Calculated properties

ZrSnHf2Si4O16 (Immm), -2.4% biaxial strain in the (001) plane / r2SCAN+D3(BJ)-ATM / electron band mass 0.75 m0
MnS (P63/mmc) / LDA (VWN) (remark: not the ground state; doubtful) / mean Fermi velocity ⟨v_F⟩ 3.671 10⁵ m/s
Ni6GaSn (P-6m2) / SevenNet-l3i5 (machine-learned potential) / elastic stiffness coefficient c44 46.37 GPa / Poisson's ratio (Hill) 0.360 / isotropic aggregate V_P 5.153 km s⁻¹ / speed of sound (shear waves, polycrystal) 2.411 km s⁻¹ / elastic-constant Debye temperature T_D 351.0 K
BiSbSTe2 (R3m) / r2SCAN+D4 / volume per atom 30.7 Å^3/atom
antifluorite dipotassium telluride / PET-MAD-S 1.6 (machine-learned potential) / volume per atom 45.2 Å^3/atom; vs measured: volume = 45.15 Å³/atom (diffraction)
CrMnPBi (P3m1) / r2SCAN meta-GGA / DOS within ~0.2 eV of E_F 0.656 states/eV per atom / mean Fermi velocity ⟨v_F⟩ 3.494 10⁵ m/s / spin polarisation near the Fermi level -25.60 % / maximum spin magnetic moment on a single atom 3.090 Bohr magnetons
ordered Ta0.5Nb0.5C (P-6m2), +1.6% equibiaxial strain in (0001) / DFT-LDA / DOS within ~0.2 eV of E_F 0.428 states/eV per atom / mean Fermi velocity ⟨v_F⟩ 6.341 10⁵ m/s / ΔE vs. the undeformed cell 11.86 meV per atom / average in-plane normal stress (+ tensile, − compressive) 8.975 GPa
Ba2SrTi3O9 (Amm2) / r2SCAN meta-GGA / volume per atom 12.6 Å^3/atom
ordered Sn0.25Si0.75O2 (P2/m), lattice fixed to that of GeSi3O8 / DFT (PBE) / calculated minimum vertical band gap 3.578 eV
SrAl2ZrO6 (P4/mmm), under an applied pressure of 8 GPa / r2SCAN meta-GGA / electron band mass 0.62 m0
antifluorite dipotassium hexabromoosmate / DFT (PBEsol) / DOS within ~0.2 eV of E_F 0.524 states/eV per atom / spin polarisation near the Fermi level -95.26 % / maximum spin magnetic moment on a single atom 1.393 Bohr magnetons
ScIn3O6 (R32), R32 ordering, 50% unlike pairs / DFT (PBE) (remark: doubtful) / hole effective mass m_h* harmonically averaged over directions 2.065 m0
InGa2BSb4 (P3m1) / DFT (PBE) / formation energy from the elements 0.16 eV atom⁻¹
BaPbHf2O6 (Pmm2), uniaxial strain ε = +0.8% along [001] / DFT (PBE) / electron band mass 0.93 m0
CrBr2 (chromous bromide) (P-3m1), under an applied pressure of 3 GPa / DFT (PBE) / DOS within ~0.2 eV of E_F 1.116 states/eV per atom / mean Fermi velocity ⟨v_F⟩ 1.718 10⁵ m/s / spin polarisation near the Fermi level 100 % / maximum spin magnetic moment on a single atom 3.744 Bohr magnetons
LuMn2Sb2 (P-3m1) / DFT (PBEsol) / total magnetic moment per atom 0.00 μB per atom
ordered W0.5Mo0.5O3 (Pmm2), +2.25% shear, axes [010] and [100] / DFT (PBEsol) / average nearest-neighbour interatomic distance 1.820 Å / shortest O–X distance (X in the first shell) 1.721 Å / longest O bond length in the first coordination shell 1.900 Å
corundum divanadium trioxide (R-3c), +1.5% equibiaxial strain in (0001) / DFT (PBEsol) (remark: doubtful) / DOS within ~0.2 eV of E_F 0.341 states/eV per atom / spin polarisation near the Fermi level 46.10 %
CuAl2O4 (Fd-3m) / DFT (PBEsol) (remark: not the ground state) / volume per atom 9.4 Å^3/atom; vs measured: volume = 9.40 Å³/atom (diffraction)
ordered HgS0.5Se0.5 (P-4m2) / CHGNet 0.3.0 (machine-learned potential) / volume per atom 28.7 Å^3/atom
ScInN2 (C2/m), +1.6% biaxial strain in the (001) plane / DFT (PBEsol) / calculated E_gap 1.19 eV
ordered Mg0.5Zn0.5O (P3m1), +1.5% biaxial (0001) strain at constant perpendicular cell length / DFT (PBEsol) / ΔE vs. the undeformed cell 5.380 meV per atom / average in-plane normal stress (+ tensile, − compressive) 4.430 GPa
MoGeSi (I4mm) / DFT (PBE) / cell parameter a 3.277 Å / cell parameter along the c axis 8.086 Å / crystal density 7.523 g/cm³ / average nearest-neighbour interatomic distance 2.639 Å
orthorhombic plumbous chloride, +4.5% biaxial (001) strain at constant perpendicular cell length / r2SCAN meta-GGA / average nearest-neighbour interatomic distance 2.821 Å / shortest Pb–X distance (X in the first shell) 2.763 Å / longest Pb bond length in the first coordination shell 3.292 Å
Nb5CN4 (P-6m2), under an applied pressure of 12 GPa / DFT (PBEsol) / DOS within ~0.2 eV of E_F 0.282 states/eV per atom
ordered Sr0.75Ca0.25Se (Cmmm), -1.6% equibiaxial strain in (001) / DFT (PBE) (remark: without LO-TO splitting) / ω_max(Γ) 195 1/cm
RbLiTa2O6 (R32) / MACE-MPA-0 (machine-learned potential) / formation energy from the elements -2.71 eV atom⁻¹
SrPbHf2O6 (P4/mmm) / r2SCAN meta-GGA (remark: doubtful) / formation energy from the elements -3.27 eV atom⁻¹
Zn2SSe (R-3m) / DFT (PBEsol) / DOS within ~0.2 eV of E_F 0.227 states/eV per atom / mean Fermi velocity ⟨v_F⟩ 4.107 10⁵ m/s
FeSi-type ruthenium monosilicide (P2_13), under an applied pressure of 1.5 GPa / DFT (PBE) / volume per atom 13.2 Å^3/atom
AlBN2 (P3m1), -3% equibiaxial strain in (0001) / GLLB-SC / calculated minimum vertical band gap 6.512 eV
Cr3PtAsP (Pmc2_1) / DFT (PBE) / formation energy from the elements -0.19 eV atom⁻¹